First-principles data

With GFN1-xTB (tight binding), we obtain for Pb4SSe2Te (space group #160) (biaxially strained by -1.5% in the (11-20) plane) a strain energy Es of 5.980 meV/atom and a half-trace of the in-plane stress tensor (compression negative) of -2.580 GPa.
With DFT-HSE06, we obtain for magnesium orthosilicate (Mg2SiO4) (space group #36) a calculated bandgap of 6.73 eV. Experiment gives Mg2SiO4 (forsterite, Pnma) a band gap of 7.8 eV.
Calculations on TiZr5C3 (space group R3) with PBEsol+DMFT yield a largest long-lived d-shell local moment in the paramagnetic state of 0.103 μ_B, a maximum instantaneous local moment of a d shell of 1.539 μ_B and a ratio of the quasiparticle effective mass to the band mass of 1.025.
Calculations on K2Ti2F4Br3Cl (space group #107) with DFT-PBEsol yield a bulk modulus B0 of 48 GPa.
With PET-OMAD-S (machine-learned potential), we obtain for silicon disulfide (SiS2) (space group #154) an atomic volume of 21.0 A^3/atom. As measured, SiS2 (I-42d) has a volume of 21.34 Å³/atom (diffraction).
Calculations on lanthanum aluminate (LaAlO3) (space group #194) with r²SCANh yield an atomic volume of 13.5 A^3/atom. Experimentally, LaAlO3 (Pm-3m) has a volume of 11.11 Å³/atom (diffraction).
With DFT-PBEsol, we obtain for Pb2AlTaO6 (space group #225) (under 1.5 GPa) an atomic volume of 11.9 A^3/atom.
Calculations on SnGe2C (space group #160) (under 6 GPa) with DFT-r2SCAN yield an average DOS within approximately ±0.2 eV of the Fermi level of 0.035 states/eV per atom.